strontium manganese germanide SrMnGe (#129)
functional: PBEsol+SOC
density of states within about 0.2 eV of the Fermi energy: 0.663 states/eV per atom
highest spin magnetic moment among all atomic sites: 2.298 μ_B
maximum on-site orbital magnetic moment (absolute value): 0.026 μ_B
experimental value: ordered moment = 3.29 μB (powder, for Mn, neutron diffraction)

zinc-blende BeSe (F-43m), +2.4% biaxial strain in the (111) plane, other dimensions held
functional: CAM-B3LYP
calculated Eg: 6.46 eV
experimental value: unstrained BeSe (F-43m): band gap = 4.2 eV

zirconium rhodium silicide Zr2Rh3Si (#166)
functional: DFT-PBEsol
incompressibility: 210 GPa

PbZn3Te2Se2 (#35)
functional: DFT-HSE06
highest Γ-point phonon frequency of the simulation cell: 202.4 cm-1

Pd4AuSn intermetallic (#12), +1.5% [001] uniaxial strain, lateral dimensions fixed
functional: DFT-HSE06
density of states within about 0.2 eV of the Fermi energy: 0.291 states/eV per atom
strain energy per atom: 2.073 meV per atom
stress along the uniaxial loading direction (positive for tension): 2.737 GPa

palladium dioxide (#164)
functional: r²SCAN+rVV10
conduction-band effective mass: 0.70 m_0

yttrium molybdenum nitride YMoN3 (#40), +1.5% (010) biaxial strain
functional: DFT-HSE06
calculated lowest direct bandgap: 2.180 eV

lithium lanthanum silver phosphide LiLaAg2P2 (#164)
functional: DFT-HSE06
mean atomic volume: 18.8 Å³ per atom

Rb2NaInI3Cl (#6)
functional: PET-MAD-S 1.6 (machine-learned potential)
mean atomic volume: 40.7 Å³ per atom

KTlH2F4 (#97)
functional: DFT-HSE06
calculated Eg: 5.94 eV

In2Al3GaAs4Sb2 (#8)
functional: DFT-HSE06
calculated Eg: 0.53 eV

Mg3GaN3 (P4/mmm)
functional: TPSS
mean atomic volume: 12.0 Å³ per atom

Ti2ZnGa3 (R-3m)
functional: r²SCAN+SOC
ΔEf: -0.37 eV/atom

ScSb2Se2S2Br (#12), ε_[010] = +1%, uniaxial
functional: r²SCAN+D3(BJ)
longest Se–neighbour distance in the first coordination sphere: 2.696 Å
average Poisson strain: -0.424 %

MgScCu2 (P63/mmc)
functional: PET-OMat-S (machine-learned potential)
lowest zone-centre optic mode frequency (negative when imaginary): 96.72 cm-1

InAl3N4 (P3m1)
functional: GW (G₀W₀@r²SCAN)
calculated Eg: 2.85 eV